DFT results

a learned potential, harmonic, on a structure that the potential relaxed and DFT didn't predicts that YF3 in P-3c1 has a lowest Γ-point optical phonon frequency from a machine-learned potential (negative if imaginary) of 30 cm^-1, a MLIP highest zone-center phonon frequency without the non-analytical correction of 498 cm^-1, a lowest phonon frequency at cell-doubling wavevectors from a machine-learning potential (negative if imaginary) of 58 cm^-1, a frequency of the most unstable phonon mode with a machine-learned interatomic potential (negative, or 0 if all modes are stable) of 0 cm^-1, a maximum phonon frequency (machine-learning potential) of 536 cm^-1 and an average phonon frequency from a machine-learning interatomic potential of 282 cm^-1. When YF3 (Pnma) is measured, the highest zone-centre phonon is 514 cm⁻¹ (295 K, polarized Raman).
a learned potential, harmonic, on a structure that the potential relaxed and DFT didn't gives Pb2WO5 in C2/m a lowest Γ-point optical phonon frequency from a machine-learned potential (negative if imaginary) of 32 cm^-1, a MLIP highest zone-center phonon frequency without the non-analytical correction of 939 cm^-1, a lowest phonon frequency at cell-doubling wavevectors from a machine-learning potential (negative if imaginary) of 15 cm^-1, a frequency of the most unstable phonon mode with a machine-learned interatomic potential (negative, or 0 if all modes are stable) of 0 cm^-1, a maximum phonon frequency (machine-learning potential) of 941 cm^-1 and an average phonon frequency from a machine-learning interatomic potential of 296 cm^-1. When Pb2WO5 (C2/m) is measured, the highest zone-centre phonon is 923 cm⁻¹ (powder, Raman and infrared spectroscopy).
a learned potential, harmonic, on a structure that the potential relaxed and DFT didn't gives La36NbW5O72 in P-1 (element: Nb) a lowest Γ-point optical phonon frequency from a machine-learned potential (negative if imaginary) of -1095 cm^-1, a MLIP highest zone-center phonon frequency without the non-analytical correction of 766 cm^-1, a frequency of the most unstable phonon mode with a machine-learned interatomic potential (negative, or 0 if all modes are stable) of -1095 cm^-1 and a maximum phonon frequency (machine-learning potential) of 776 cm^-1.
a learned potential, harmonic, on a structure that the potential relaxed and DFT didn't predicts that Be2Si2As3P in C2 has a lowest Γ-point optical phonon frequency from a machine-learned potential (negative if imaginary) of 136 cm^-1, a MLIP highest zone-center phonon frequency without the non-analytical correction of 586 cm^-1, a lowest phonon frequency at cell-doubling wavevectors from a machine-learning potential (negative if imaginary) of 95 cm^-1, a frequency of the most unstable phonon mode with a machine-learned interatomic potential (negative, or 0 if all modes are stable) of 0 cm^-1, a maximum phonon frequency (machine-learning potential) of 598 cm^-1 and an average phonon frequency from a machine-learning interatomic potential of 331 cm^-1.
a learned potential, harmonic, on a structure that the potential relaxed and DFT didn't predicts that Hf14ZrMoO32 in P1 (element: Mo) has a lowest Γ-point optical phonon frequency from a machine-learned potential (negative if imaginary) of 95 cm^-1, a MLIP highest zone-center phonon frequency without the non-analytical correction of 797 cm^-1, a lowest phonon frequency at cell-doubling wavevectors from a machine-learning potential (negative if imaginary) of 64 cm^-1, a frequency of the most unstable phonon mode with a machine-learned interatomic potential (negative, or 0 if all modes are stable) of 0 cm^-1, a maximum phonon frequency (machine-learning potential) of 811 cm^-1 and an average phonon frequency from a machine-learning interatomic potential of 379 cm^-1.
a learned potential, harmonic, on a structure that the potential relaxed and DFT didn't predicts that La3WSi6O18 in P3 has a lowest Γ-point optical phonon frequency from a machine-learned potential (negative if imaginary) of 29 cm^-1, a MLIP highest zone-center phonon frequency without the non-analytical correction of 1095 cm^-1, a lowest phonon frequency at cell-doubling wavevectors from a machine-learning potential (negative if imaginary) of 43 cm^-1, a frequency of the most unstable phonon mode with a machine-learned interatomic potential (negative, or 0 if all modes are stable) of -28 cm^-1 and a maximum phonon frequency (machine-learning potential) of 1119 cm^-1.
a learned potential, harmonic, on a structure that the potential relaxed and DFT didn't gives Rb3Ca2F7 in I4/mmm a lowest Γ-point optical phonon frequency from a machine-learned potential (negative if imaginary) of 44 cm^-1, a MLIP highest zone-center phonon frequency without the non-analytical correction of 451 cm^-1, a lowest phonon frequency at cell-doubling wavevectors from a machine-learning potential (negative if imaginary) of -47 cm^-1, a frequency of the most unstable phonon mode with a machine-learned interatomic potential (negative, or 0 if all modes are stable) of -47 cm^-1 and a maximum phonon frequency (machine-learning potential) of 509 cm^-1.
a learned potential, harmonic, on a structure that the potential relaxed and DFT didn't gives tetragonal YOF in P4/nmm a lowest Γ-point optical phonon frequency from a machine-learned potential (negative if imaginary) of 141 cm^-1, a MLIP highest zone-center phonon frequency without the non-analytical correction of 560 cm^-1, a lowest phonon frequency at cell-doubling wavevectors from a machine-learning potential (negative if imaginary) of 65 cm^-1, a frequency of the most unstable phonon mode with a machine-learned interatomic potential (negative, or 0 if all modes are stable) of 0 cm^-1, a maximum phonon frequency (machine-learning potential) of 651 cm^-1 and an average phonon frequency from a machine-learning interatomic potential of 307 cm^-1.
a learned potential, harmonic, on a structure that the potential relaxed and DFT didn't gives Cu3PO4 in P-3m1 a lowest Γ-point optical phonon frequency from a machine-learned potential (negative if imaginary) of 27 cm^-1, a MLIP highest zone-center phonon frequency without the non-analytical correction of 1074 cm^-1, a lowest phonon frequency at cell-doubling wavevectors from a machine-learning potential (negative if imaginary) of 29 cm^-1, a frequency of the most unstable phonon mode with a machine-learned interatomic potential (negative, or 0 if all modes are stable) of 0 cm^-1, a maximum phonon frequency (machine-learning potential) of 1131 cm^-1 and an average phonon frequency from a machine-learning interatomic potential of 379 cm^-1.
a learned potential, harmonic, on a structure that the potential relaxed and DFT didn't gives Sc4TeS2 in Cmcm a lowest Γ-point optical phonon frequency from a machine-learned potential (negative if imaginary) of -77 cm^-1, a MLIP highest zone-center phonon frequency without the non-analytical correction of 416 cm^-1, a lowest phonon frequency at cell-doubling wavevectors from a machine-learning potential (negative if imaginary) of -78 cm^-1, a frequency of the most unstable phonon mode with a machine-learned interatomic potential (negative, or 0 if all modes are stable) of -78 cm^-1 and a maximum phonon frequency (machine-learning potential) of 417 cm^-1.
a learned potential, harmonic, on a structure that the potential relaxed and DFT didn't predicts that Mg31TlGe16 in I-43m (element: Tl) has a lowest Γ-point optical phonon frequency from a machine-learned potential (negative if imaginary) of 62 cm^-1, a MLIP highest zone-center phonon frequency without the non-analytical correction of 329 cm^-1, a lowest phonon frequency at cell-doubling wavevectors from a machine-learning potential (negative if imaginary) of 52 cm^-1, a frequency of the most unstable phonon mode with a machine-learned interatomic potential (negative, or 0 if all modes are stable) of 0 cm^-1, a maximum phonon frequency (machine-learning potential) of 329 cm^-1 and an average phonon frequency from a machine-learning interatomic potential of 188 cm^-1.
a learned potential, harmonic, on a structure that the potential relaxed and DFT didn't predicts that La2W19O57 in P-1 has a lowest Γ-point optical phonon frequency from a machine-learned potential (negative if imaginary) of -12 cm^-1, a MLIP highest zone-center phonon frequency without the non-analytical correction of 1008 cm^-1, a lowest phonon frequency at cell-doubling wavevectors from a machine-learning potential (negative if imaginary) of -55 cm^-1, a frequency of the most unstable phonon mode with a machine-learned interatomic potential (negative, or 0 if all modes are stable) of -55 cm^-1 and a maximum phonon frequency (machine-learning potential) of 1041 cm^-1.